Calculated properties

Calculations on InGeTe [R-3m, #166] with r²SCAN+rVV10 yield a bulk modulus of 29 GPa.

Calculations on L12 Fe3Ga [Pm-3m, #221] with PBEsol+DMFT at 600 K with a fixed double counting yield a magnetic ions' share of the states at the poorer edge of the gap by DMFT, taken as 0 if there is no gap or a wide band sets it of 0.00 % and a mean lasting moment of the Fe atoms by DMFT of 1.75 μB.

With r2SCAN, we obtain for CaScSb [I4/mmm, #139] a volume of 27.7 Å³ per atom.

With r2SCAN, we obtain for a Ti3Bi(001) slab [Cmcm, #63] a work function of 3.89 eV.

Calculations on nickelskutterudite (NiAs3) with PBEsol+DMFT at 600 K with a fixed double counting, paramagnetic yield a paramagnet's gap by DMFT of 0.0 eV, a mass enhancement by DMFT of 1.15, an electronic heat capacity coefficient γ by DMFT, per formula unit of 6.9 mJ/(mol K²), a largest instantaneous local moment along one axis by DMFT of 1.03 μB and a paramagnet's largest lasting local moment along one axis by DMFT of 0.11 μB.

With r2SCAN, we obtain for Nb3In2C [P4132, #213] a density of 8.79 g/cm³, an energy above competing phases of 116 meV/atom, a cohesive energy of 5.56 eV/atom and a states at Fermi level of 0.31 per eV per atom.

With HSE06, we obtain for Ba3Al3N5 [P-1, #2] a calculated least direct gap of 2.94 eV.

With r2SCAN, we obtain for Cs3Te22 [I4/m, #87] a shear modulus of 9 GPa and a Young's modulus of 22 GPa.

Calculations on LiCa2Ge2 [C2/m, #12] with r2SCAN yield a density of 3.36 g/cm³, an energy above competing phases of 20 meV/atom, a cohesive energy of 3.34 eV/atom and a states at Fermi level of 0.37 per eV per atom.

Calculations on LuAlO3 [Pnma] with HSE06 yield a calculated band gap of 7.74 eV.

Calculations on HfMoN2 [Pnma, #62] with HSE06 yield a volume of 10.7 Å³ per atom.

Calculations on MoMnAs2 [Pmn21, #31] with r²SCAN+DMFT at 600 K with a fixed double counting, paramagnetic yield a paramagnet's gap by DMFT of 0.0 eV, a largest instantaneous local moment along one axis by DMFT of 3.13 μB and a paramagnet's largest lasting local moment along one axis by DMFT of 2.76 μB.

Calculations on lithium zinc phosphide [F-43m, #216] with r2SCAN yield a volume of 15.5 Å³ per atom. Experimentally, it has a volume of 16.08 Å³/atom (diffraction).

Calculations on CaLuMn4Si4 [P4/mmm] with r2SCAN yield a bulk modulus of 86 GPa.

With diffusion Monte Carlo on cohesion (with LDA's fixed nodes, against r²SCAN), we obtain for ordered Sr0.75Ca0.25O [Pm-3m, #221] a correction by diffusion Monte Carlo to the cohesive energy of -0.15 eV per atom.

Calculations on La2Fe2Co15 [R-3m, #166] with r2SCAN yield a volume of 13.3 Å³ per atom.

Calculations on chalcopyrite magnesium silicon arsenide (ion: Mg, by: vacancy, directions: 1) with a search for hops corrected in HSE06 (with a learned potential, which alone relaxed some or all structures) yield a migration barrier for Mg by vacancies along the easiest path, by HSE06 of 0.54 eV.

Calculations on K2Te [Fm-3m] with r2SCAN yield a bulk modulus of 14 GPa.

With r2SCAN, we obtain for Mg15Si [P-6m2] a shear modulus of 18 GPa and a Young's modulus of 48 GPa.

Calculations on NbNiAs2 [Pnma, #62] with r2SCAN yield a formation energy of -0.55 eV per atom.

Calculations on EuNi2Ga3 [P6/mmm, #191] with r2SCAN yield a shear modulus of 55.5 GPa and a Young's modulus of 142 GPa.

Calculations on a CaFe2O4-type BaLa2O4(100) slab with r2SCAN yield a surface energy of 0.79 J/m².

Calculations on Sc3MgCo2 [P4/mmm, #123] with r2SCAN yield a bulk modulus of 72 GPa.

Calculations on the (120) surface of NbNiAl [Amm2] with r2SCAN yield a surface energy of 2.42 J/m².